A Ca-on-Y substitution in tetragonal yttrium dicarbide (1 in 8) was studied in MACE-MPA-0 (machine-learned potential), where its substitution energy equals 0.93 eV.

A neutral vacancy on the Ti sublattice in orthorhombic titanium dioxide (TiO$_{2}$) (space group Imma) (under +3% of biaxial strain in the (100) plane, 30-atom cell) was studied in DFT-PBEsol (remark: doubtful), where its M$_{tot}$ per cell equals 4 μ_B and its maximum local spin moment equals 0.473 μ_B.

monoclinic Ga5 In1 Te6 (space group Cm) was studied in r2SCAN+D3(BJ), where its length of lattice vector a equals 17.74 Å, its b-axis length equals 4.121 Å, its unit-cell edge length c equals 10.70 Å, its mass density equals 5.420 g/cm^3, its average distance from each atom to its closest neighbor equals 2.576 Å and its lattice angle β of the conventional cell equals 105.7 °.

The (010) facet of orthorhombic Hg2 Te3 Zn1 (space group Imm2) (6.9 Å film) was studied in DFT-PBE, where its γ$_{surf}$ equals 0.14 J/m^2.

Within PET-OMat-S (machine-learned potential), the (100) surface of GaAlAs2 (space group C2) (14.2 Å film) is found to have a γ$_{surf}$ of 0.64 J/m^2.

Within DFT-PBE, the (11-20) surface of SnSi3C2Ge2 (space group P3m1) (5.5 Å film) is found to have a γ$_{surf}$ of 0.85 J/m^2.

triclinic Nb1 O10 Ta3 (space group P1) was studied in WC (remark: doubtful: it includes the strain energy of another functional's geometry), where its ΔH$_{mix}$ relative to Nb$_{2}$O$_{5}$ (C2/c) and Ta$_{2}$O$_{5}$ (C2/c) equals 0.436 meV atom⁻¹.

The (100) facet of epsilon-Ag$_{3}$Sn (space group Pmmn) (7.3 Å film) was studied in DFT-PBE, where its vacuum work function equals 4.37 eV.

Within r2SCAN+D4, Au3Cu (space group Pm-3m) is found to have a mean magnitude of the group velocity on the Fermi surface of 8.980 10⁵ m/s.

tetragonal Mn1 P1 V1 (space group P4/nmm) was studied in WC, where its calculated electronic band gap equals 0.00 eV.

Within SevenNet-0 (machine-learned potential), the (010) facet of monoclinic Ba1 S2 Sn1 (space group P2$_{1}$/c) (12.5 Å film) is found to have a γ$_{surf}$ of 0.14 J/m^2.

Within DFT (LDA), the (110) facet of cubic indium nitride (3.5 Å film) (remark: doubtful: it includes the strain energy of another functional's geometry) is found to have a γ$_{surf}$ of 1.35 J/m^2.

Within DFT (LDA), an As-on-Se substitution (next to 3 Nb) in hexagonal Mo1 Nb1 Se4 (space group P-6m2) (1 in 16) is found to have a near-Fermi-level density of states (DOS, window half-width ≈ 0.4 eV) of 0.432 states/eV per atom.

A neutral B vacancy in NiB (space group Cmcm) (24-atom cell, B-rich) was studied in PET-MAD-S 1.6 (machine-learned potential), where its E$_{form}$ equals -0.05 eV.

Within DFT-PBE, the (010) facet of orthorhombic As2 Ga3 P1 (space group Imm2) (12.0 Å film) is found to have an E$_{vac}$ − E$_{CBM}$ of 3.95 eV.

Within DFT-PBEsol, the (010) surface of Hf4NbC3N2 (space group Imm2) (9.0 Å film) is found to have a calculated electronic band gap of 0.00 eV.

Within DFT-r2SCAN, the (100) facet of B19 WIr (11.1 Å film) is found to have a γ$_{surf}$ of 2.84 J/m^2.

A Sb-on-Se substitution in trigonal Hf3 S4 Se2 (space group P-3m1) (1 in 8) was studied in DFT-PBE (remark: doubtful: it includes the strain energy of another functional's geometry), where its substitution energy equals 2.42 eV.

Within PBE+D3, CdI2-type tin diselenide is found to have an average volume per atom of 26.5 Å3/atom. Experiment gives SnSe2 (P-3m1) a volume of 25.73 Å³/atom (diffraction).

Within PBE+D3(BJ), a 2D slab of rhombohedral aluminum antimonide (AlSb) (space group R-3m) (2 layers) is found to have a calculated electronic band gap of 0.00 eV. In the lab, bulk AlSb (sphalerite, F-43m) shows a band gap of 1.6 eV (298 K).

Ta2MoC3 (space group C2/m) was studied in DFT-PBEsol, where its average volume per atom equals 10.7 Å3/atom.

monoclinic In3 S1 Se1 Te1 (space group Cm) was studied in PET-MAD-S 1.6+D3(BJ) (machine-learned potential), where its G$_{Hill}$ equals 13.63 GPa, its Young's modulus (Voigt–Reuss–Hill average) equals 34.57 GPa and its Poisson's ratio ν$_{H}$ in the Hill approximation equals 0.269.

Within MACE-MPA-0+D3(BJ) (machine-learned potential), the (100) facet of tetragonal Hg4 Te5 Zn1 (space group I-4m2) (7.0 Å film) is found to have a γ$_{surf}$ of 0.30 J/m^2.

The (11-20) facet of trigonal Al1 Ga1 P2 (space group P3m1) (7.7 Å film) was studied in DFT-r2SCAN, where its E$_{vac}$ − E$_{VBM}$ equals 5.94 eV.